Computed values

vanadium(IV) selenide (VSe₂) (No. 205), at 3 GPa
functional: PBEsol
maximum atom-resolved spin moment: 2.284 μB

RbGaH₄ (No. 119)
functional: MACE-MPA-0 (machine-learned potential)
mean atomic volume: 17.7 Å³/atom

CHf2O6 (C2)
functional: mBJ
effective mass of electrons: 1.83 m_0

WMo₃S₃Se₅ (No. 156), (0001) in-plane biaxial strain of -2.4%
functional: GFN1-xTB (tight binding)
remark: doubtful: it relaxed to a cell whose proportions differ from the given one's by over 8%
mean atomic volume: 18.0 Å³/atom

CuFe₇C₂ (No. 123), -1.5% equibiaxial strain in (001), other strain components zero
functional: LDA
remark: doubtful
D(E_F): 0.600 states/eV per atom
E_strained − E_unstrained: 9.745 meV/atom

SrRuO3 (I4/mcm), +2.4% biaxial strain in the (001) plane
functional: vdW-DF-cx
magnetization M: 0.26 μ_B/atom
measured: unstrained SrRuO3 (orthorhombic): saturation moment per atom 0.28 μB (low temperature)

gallium(III) phosphide (GaP)
functional: PBE+D3(BJ)
average high-frequency dielectric constant: 10.32
mean long-wavelength refractive index: 3.212
optical birefringence (extraordinary minus ordinary): 0.000
measured: electronic permittivity 9.11, refractive index 3.3495 (at 600 nm, minimum deviation in a prism)

PbSnSb₂ (No. 160)
functional: revTPSS
computed bandgap: 0.00 eV

ScSi₂TaO₈ (No. 119), (110) in-plane biaxial strain of +1.5%
functional: PBEsol
lowest Γ-point phonon frequency excluding acoustic modes (imaginary reported as negative): 142.2 1/cm
average high-frequency dielectric constant: 4.429
mean long-wavelength refractive index: 2.105

rock-salt titanium monocarbide, (111) in-plane biaxial strain of +3%
functional: r2SCAN
computed bandgap: 0.00 eV

rutile hafnium dioxide
functional: r2SCAN
crystallographic density D_x: 9.274 g/cc
average distance from each atom to its closest neighbor: 2.087 Å
unit-cell parameter a: 4.838 Å
cell parameter along the c axis: 3.220 Å
avg. NN distance at the Hf site (6 neighbors): 2.090 Å
measured: HfO2 (phase not stated): density 10.108 g/cm³ (X-ray diffraction)

Y₂Zr₃Al₃ (No. 38)
functional: SevenNet-0 (machine-learned potential)
E_f: -0.19 eV per atom